Calculated properties

compound	space group	theory	atomic volume [Å^3/atom]	experiment
Pt₂RhSe₆	P3̄1m	DFT-r2SCAN	21	-
MnTcI₆	R3	r2SCAN+U+rVV10	36	-
CuHf₂N₃	R3̄m	DFT-r2SCAN	13	-
HfPdSi	Pnma	DFT-r2SCAN	16	volume = 16.05 Å³/atom (diffraction)
YbHfRe₄	P3̄m1	DFT-r2SCAN	18	-
YThTaO₆	P1	DFT-HSE06	13	-
K₁₅Gd₂Bi₃	P3̄m1	DFT-r2SCAN	65	-
SrO	P3m1	DFT-r2SCAN	19	SrO (Fm-3m): volume = 17.19 Å³/atom (298 K, diffraction)